Simulation summary

DFT (r2SCAN) run on Ag4 Mn1 S8 Y3 [C2/m] finished: d ln μ/d ln V of the magnetic moment μ = 0.04, bulk modulus under hydrostatic loading = 52.0 GPa
DFT (r2SCAN) run on V2Ru3In [P4/mmm] finished: d ln μ/d ln V of the magnetic moment μ = 2.41, bulk modulus under hydrostatic loading = 205 GPa
DFT (r2SCAN) run on Cr1 Cu1 Mn1 Se4 [Imma] finished: d ln μ/d ln V of the magnetic moment μ = 0.79, bulk modulus under hydrostatic loading = 75.8 GPa
DFT (r2SCAN) run on Ti3Ni2Pt [P2/m] finished: d ln μ/d ln V of the magnetic moment μ = 1.90, bulk modulus under hydrostatic loading = 177 GPa
DFT (r2SCAN) run on Co1 Hf1 Ir1 Sc1 [F-43m] finished: d ln μ/d ln V of the magnetic moment μ = 1.19, bulk modulus under hydrostatic loading = 165 GPa
DFT (r2SCAN) run on La5 Si3 [P63/mcm] finished: d ln μ/d ln V of the magnetic moment μ = 0.76, bulk modulus under hydrostatic loading = 51.9 GPa
DFT (r2SCAN) run on Fe1 Sn3 Sr1 [I4mm] finished: d ln μ/d ln V of the magnetic moment μ = 1.34, bulk modulus under hydrostatic loading = 49.9 GPa
DFT (r2SCAN) run on Fe1 Mn2 Ti3 [P4/mmm] finished: d ln μ/d ln V of the magnetic moment μ = 5.54, bulk modulus under hydrostatic loading = 68.9 GPa
DFT (r2SCAN) run on Ba1 Mn1 N2 [Cmce] finished: d ln μ/d ln V of the magnetic moment μ = 0.69, bulk modulus under hydrostatic loading = 85.3 GPa
DFT (r2SCAN) run on Mn1 Ni5 [Amm2] finished: d ln μ/d ln V of the magnetic moment μ = 0.66, bulk modulus under hydrostatic loading = 188 GPa
DFT (r2SCAN) run on Co1 Sc3 Si3 [C2/m] finished: d ln μ/d ln V of the magnetic moment μ = 3.79, bulk modulus under hydrostatic loading = 117 GPa
DFT (r2SCAN) run on Ni2 S2 Tl1 [I4/mmm] finished: d ln μ/d ln V of the magnetic moment μ = 1.93, bulk modulus under hydrostatic loading = 50.6 GPa
DFT (r2SCAN) run on WCrMn2Fe2Al2 [P-4m2] finished: d ln μ/d ln V of the magnetic moment μ = 1.15, bulk modulus under hydrostatic loading = 121 GPa
r2SCAN+rVV10 run on Cl6 Ir1 K1 [F-43m] finished: d ln μ/d ln V of the magnetic moment μ = 0.06, bulk modulus under hydrostatic loading = 17.1 GPa
DFT (r2SCAN) run on Ba6 Pd1 Pt1 [P-31c] finished: d ln μ/d ln V of the magnetic moment μ = -0.50, bulk modulus under hydrostatic loading = 13.9 GPa
DFT (r2SCAN) run on Mg5 Mn1 Rh6 [Cmmm] finished: d ln μ/d ln V of the magnetic moment μ = 0.68, bulk modulus under hydrostatic loading = 134 GPa
DFT (r2SCAN) run on Co1 Ir5 [Cmmm] finished: d ln μ/d ln V of the magnetic moment μ = 1.35, bulk modulus under hydrostatic loading = 336 GPa
DFT (r2SCAN) run on Mn3Ir [P4/mmm] finished: d ln μ/d ln V of the magnetic moment μ = 0.66, bulk modulus under hydrostatic loading = 127 GPa
DFT (r2SCAN) run on Mg7 Y2 [R-3m] finished: d ln μ/d ln V of the magnetic moment μ = 1.29, bulk modulus under hydrostatic loading = 42.1 GPa
DFT (r2SCAN) run on Cu4 Sn1 Ti1 [F-43m] finished: d ln μ/d ln V of the magnetic moment μ = 0.22, bulk modulus under hydrostatic loading = 131 GPa
DFT (r2SCAN) run on Eu1 O6 Ta2 [P4/mmm] finished: d ln μ/d ln V of the magnetic moment μ = 0.03, bulk modulus under hydrostatic loading = 219 GPa
DFT (r2SCAN) run on MgZn2-type ThMn2 finished: d ln μ/d ln V of the magnetic moment μ = 0.73, bulk modulus under hydrostatic loading = 61.1 GPa
DFT (r2SCAN) run on Ca1 Mg3 Pd2 [P6/mmm] finished: d ln μ/d ln V of the magnetic moment μ = 0.07, bulk modulus under hydrostatic loading = 58.4 GPa
DFT (r2SCAN) run on Ge1 Sc1 Ta1 [P4/nmm] finished: d ln μ/d ln V of the magnetic moment μ = 0.53, bulk modulus under hydrostatic loading = 127 GPa
DFT (r2SCAN) run on Ir1 Mg2 O6 Rh1 [R3] finished: d ln μ/d ln V of the magnetic moment μ = 0.05, bulk modulus under hydrostatic loading = 206 GPa
DFT (r2SCAN) run on Au5 Mn2 [C2/m] finished: d ln μ/d ln V of the magnetic moment μ = 0.31, bulk modulus under hydrostatic loading = 137 GPa
r2SCAN+rVV10 run on cerium monoantimonide [Fm-3m] finished: d ln μ/d ln V of the magnetic moment μ = 0.61, bulk modulus under hydrostatic loading = 51.8 GPa; vs measured: bulk modulus = 71.5 GPa (powder, high-pressure X-ray diffraction)
DFT (r2SCAN) run on Co2 Sc1 Zn1 [Cmcm] finished: d ln μ/d ln V of the magnetic moment μ = 1.35, bulk modulus under hydrostatic loading = 109 GPa
DFT (r2SCAN) run on Fe2 In1 Sc8 [Imm2] finished: d ln μ/d ln V of the magnetic moment μ = 3.19, bulk modulus under hydrostatic loading = 57.5 GPa
r2SCAN+U run on Ca1 Cr2 O10 P2 [Fddd] finished: d ln μ/d ln V of the magnetic moment μ = 0.16, bulk modulus under hydrostatic loading = 131 GPa
DFT (r2SCAN) run on Nb2VFe3 [P63/mmc] finished: d ln μ/d ln V of the magnetic moment μ = 1.24, bulk modulus under hydrostatic loading = 186 GPa
DFT (r2SCAN) run on LaCo2Ru [R-3m] finished: d ln μ/d ln V of the magnetic moment μ = 1.16, bulk modulus under hydrostatic loading = 103 GPa